At the GGA-PBEsol level, TaN (P-62m) (at 6 GPa) shows a density of states N(E) averaged over approximately EF ± 0.2 eV of 0.093 states/eV per atom, a polarization-averaged intraband plasma energy of 3.302 eV, an intraband plasma energy for polarisation parallel to the basal plane of 3.303 eV, a ħω_p,c of 3.300 eV, an orientation-averaged ρλ product of 34.16 10⁻¹⁶ Ω m² and a resistivity–mean free path product in the basal plane of 33.14 10⁻¹⁶ Ω m².
At the r²SCAN level, V (Im-3m) (at 3 GPa) shows a density of states N(E) averaged over approximately EF ± 0.2 eV of 1.696 states/eV per atom and a Fermi-surface average of vF of 4.102 10⁵ m/s.
At the WC level, W2RuCu (I4/mmm, No. 139) (on the lattice of Ta2RuCu) shows a density of states N(E) averaged over approximately EF ± 0.2 eV of 0.965 states/eV per atom and a Fermi-surface average of vF of 3.345 10⁵ m/s.
At the AM05 level, D022 TaAl3 (at 6 GPa) shows a density of states N(E) averaged over approximately EF ± 0.2 eV of 0.146 states/eV per atom.
According to GGA-PBEsol, bcc Li has a density of states N(E) averaged over approximately EF ± 0.2 eV of 0.482 states/eV per atom, a Fermi-surface average of vF of 8.351 10⁵ m/s, a polarization-averaged intraband plasma energy of 6.709 eV and an orientation-averaged ρλ product of 9.450 10⁻¹⁶ Ω m². Measurements on Li (Im-3m) find a plasma energy of 6.4 eV (by fitting optical data).
At the GGA-PBE level, face-centered cubic Zr shows a density of states N(E) averaged over approximately EF ± 0.2 eV of 1.508 states/eV per atom and a Fermi-surface average of vF of 4.817 10⁵ m/s.
According to DFT-LDA, B11 ZrAg (P4/nmm, No. 129) has a density of states N(E) averaged over approximately EF ± 0.2 eV of 0.545 states/eV per atom and a Fermi-surface average of vF of 5.147 10⁵ m/s.
At the GGA-PBEsol level, HfWN2 (P-6m2) shows a density of states N(E) averaged over approximately EF ± 0.2 eV of 0.170 states/eV per atom, a Fermi-surface average of vF of 2.804 10⁵ m/s, a GH of 208.7 GPa, a polycrystalline Young's modulus (Hill) of 514.4 GPa, a stiffness matrix element C11 of 600.2 GPa and a stiffness matrix element C12 of 191.6 GPa.
At the r²SCAN level, Cu2Al3 (P-3m1, No. 164) (+2% biaxial strain in the (0001) plane) shows a density of states N(E) averaged over approximately EF ± 0.2 eV of 0.238 states/eV per atom, a strain energy per atom of 9.985 meV per atom and an average in-plane stress (tensile positive) of 5.147 GPa.
At the rev-vdW-DF2 level, hexagonal close-packed Zn (+2.4% uniaxial strain along [11-20]) shows a density of states N(E) averaged over approximately EF ± 0.2 eV of 0.228 states/eV per atom, a Fermi-surface average of vF of 13.17 10⁵ m/s, a strain energy per atom of 2.131 meV per atom and a stress along the uniaxial loading direction (positive for tension) of 1.008 GPa.
According to r²SCAN, fluorite-type AuGa2 (+1.2% uniaxial strain along [001]) has a density of states N(E) averaged over approximately EF ± 0.2 eV of 0.288 states/eV per atom, a Fermi-surface average of vF of 11.64 10⁵ m/s, a polarization-averaged intraband plasma energy of 7.724 eV, an intraband plasma energy for polarisation parallel to the basal plane of 7.630 eV, a ħω_p,c of 7.910 eV and an orientation-averaged ρλ product of 10.54 10⁻¹⁶ Ω m².
At the GGA-PBEsol level, GeO2 (Fm-3m) (remark: doubtful) shows a density of states N(E) averaged over approximately EF ± 0.2 eV of 0.026 states/eV per atom.
At the GGA-PBE level, NbCoCuAl (P4mm, No. 99) shows a density of states N(E) averaged over approximately EF ± 0.2 eV of 0.664 states/eV per atom and a Fermi-surface average of vF of 3.457 10⁵ m/s.
At the DFT-LDA level, Li3Au (Fm-3m, No. 225) (+3% uniaxial strain along [001]) shows a density of states N(E) averaged over approximately EF ± 0.2 eV of 0.324 states/eV per atom, a Fermi-surface average of vF of 7.375 10⁵ m/s, a strain energy per atom of 0.067 meV per atom and a stress along the uniaxial loading direction (positive for tension) of 0.021 GPa.
At the GGA-PBEsol level, delta-TiCu shows a density of states N(E) averaged over approximately EF ± 0.2 eV of 1.153 states/eV per atom, a Fermi-surface average of vF of 3.921 10⁵ m/s, a GH of 27.54 GPa, a polycrystalline Young's modulus (Hill) of 77.53 GPa, a stiffness matrix element C11 of 141.4 GPa and a stiffness matrix element C12 of 139.0 GPa. In experiments on TiCu (amorphous), the Young's modulus is 98.6 GPa.
At the optB88-vdW level, AlB2 (P6/mmm, No. 191) shows a density of states N(E) averaged over approximately EF ± 0.2 eV of 0.126 states/eV per atom.
At the r²SCAN level, HfZrGeSi (P4/mmm, No. 123) shows a density of states N(E) averaged over approximately EF ± 0.2 eV of 0.209 states/eV per atom, a Fermi-surface average of vF of 4.530 10⁵ m/s, a GH of 53.54 GPa, a polycrystalline Young's modulus (Hill) of 139.7 GPa, a stiffness matrix element C11 of 187.2 GPa and a stiffness matrix element C12 of 126.8 GPa.
At the GGA-PBE level, TaVC (P3m1, No. 156) shows a density of states N(E) averaged over approximately EF ± 0.2 eV of 0.396 states/eV per atom and a Fermi-surface average of vF of 2.569 10⁵ m/s.
According to GGA-PBE, B2 MgAg (Pm-3m, No. 221) has a density of states N(E) averaged over approximately EF ± 0.2 eV of 0.286 states/eV per atom, a Fermi-surface average of vF of 12.87 10⁵ m/s, a polarization-averaged intraband plasma energy of 8.512 eV and an orientation-averaged ρλ product of 9.126 10⁻¹⁶ Ω m².
At the GGA-PBEsol level, antiperovskite CdCNi3 shows a density of states N(E) averaged over approximately EF ± 0.2 eV of 0.815 states/eV per atom, a GH of 71.28 GPa, a polycrystalline Young's modulus (Hill) of 192.2 GPa, a stiffness matrix element C11 of 353.6 GPa, a stiffness matrix element C12 of 139.1 GPa and a stiffness matrix element C44 of 53.91 GPa.
According to GGA-PBEsol, Ti2Sn (P63/mmc, No. 194) (remark: doubtful) has a density of states N(E) averaged over approximately EF ± 0.2 eV of 0.617 states/eV per atom.
According to WC, zinc blende SnGe (+1.5% biaxial strain in the (001) plane) has a density of states N(E) averaged over approximately EF ± 0.2 eV of 0.058 states/eV per atom, a strain energy per atom of 3.211 meV per atom and an average in-plane stress (tensile positive) of 1.164 GPa.
According to DFT-LDA, ZrGeSb (P4/nmm, No. 129) has a density of states N(E) averaged over approximately EF ± 0.2 eV of 0.328 states/eV per atom.
At the DFT-LDA level, antiperovskite Sc3InN shows a density of states N(E) averaged over approximately EF ± 0.2 eV of 0.438 states/eV per atom.
At the LDA (VWN) level, hexagonal HfB2 (-0.8% uniaxial strain along [0001]) shows a density of states N(E) averaged over approximately EF ± 0.2 eV of 0.102 states/eV per atom.
According to GGA-PBE, AuIn2 (Fm-3m) has a density of states N(E) averaged over approximately EF ± 0.2 eV of 0.351 states/eV per atom and a Fermi-surface average of vF of 11.66 10⁵ m/s.
According to DFT-LDA, RuCu (P-6m2, No. 187) (on the lattice of RuIr) has a density of states N(E) averaged over approximately EF ± 0.2 eV of 1.355 states/eV per atom and a Fermi-surface average of vF of 3.432 10⁵ m/s.
At the GGA-PBEsol level, ZrW2 (Fd-3m, No. 227) (-0.5% biaxial strain in the (110) plane) shows a density of states N(E) averaged over approximately EF ± 0.2 eV of 0.461 states/eV per atom, a polarization-averaged intraband plasma energy of 4.737 eV, an orientation-averaged ρλ product of 14.19 10⁻¹⁶ Ω m², a strain energy per atom of 1.020 meV per atom and an average in-plane stress (tensile positive) of -1.815 GPa.
According to r²SCAN, TiMoC (R3m, No. 160) has a density of states N(E) averaged over approximately EF ± 0.2 eV of 0.680 states/eV per atom, a Fermi-surface average of vF of 2.636 10⁵ m/s, a polarization-averaged intraband plasma energy of 3.217 eV, an intraband plasma energy for polarisation parallel to the basal plane of 3.105 eV, a ħω_p,c of 3.430 eV and an orientation-averaged ρλ product of 14.71 10⁻¹⁶ Ω m².
According to GGA-PBEsol, LiIrIn2 (Fm-3m, No. 225) has a density of states N(E) averaged over approximately EF ± 0.2 eV of 0.364 states/eV per atom, a Fermi-surface average of vF of 8.953 10⁵ m/s, a GH of 43.65 GPa, a polycrystalline Young's modulus (Hill) of 116.6 GPa, a stiffness matrix element C11 of 143.1 GPa and a stiffness matrix element C12 of 106.3 GPa.
At the DFT-LDA level, Mo2CGe (P-6m2, No. 187) shows a density of states N(E) averaged over approximately EF ± 0.2 eV of 0.401 states/eV per atom and a Fermi-surface average of vF of 4.491 10⁵ m/s.
According to GGA-PBEsol, ZrHfN2 (R-3m) (on the lattice of ZrTiN2) has a density of states N(E) averaged over approximately EF ± 0.2 eV of 0.280 states/eV per atom, a Fermi-surface average of vF of 9.651 10⁵ m/s, a GH of 206.1 GPa, a polycrystalline Young's modulus (Hill) of 528.6 GPa, a stiffness matrix element C11 of 665.0 GPa and a stiffness matrix element C12 of 233.7 GPa.